- B$_2$NP (Pmm2), P = 1.5 GPa: SevenNet-0+D3(BJ) (machine-learned potential) (remark: doubtful: it relaxed to a cell whose proportions differ from the given one's by over 8%) average volume per atom 12.0 Å3/atom
- TmMnGe (Pnma): GGA-PBE average volume per atom 18.7 Å3/atom; vs experiment: volume = 18.95 Å³/atom (diffraction)
- CrNbN$_2$ (R-3m), P = 10 GPa: GGA-PBEsol average volume per atom 9.1 Å3/atom
- Sc$_3$Ga$_2$N$_5$ (C2/m): GGA-PBEsol average volume per atom 10.6 Å3/atom
- PtZnSe$_2$ (C2/m): GGA-PBE average volume per atom 21.6 Å3/atom
- ZrSi$_5$C$_4$Ge$_2$ (Pmm2): GFN1-xTB (tight binding) (remark: doubtful: it relaxed to a cell whose proportions differ from the given one's by over 8%) average volume per atom 15.0 Å3/atom
- AuGaSeTe (R3m), +0.5% (0001) biaxial strain: SevenNet-0 (machine-learned potential) average volume per atom 28.9 Å3/atom
- BaCaNb$_2$O$_6$ (P4mm): GGA-PBE average volume per atom 13.7 Å3/atom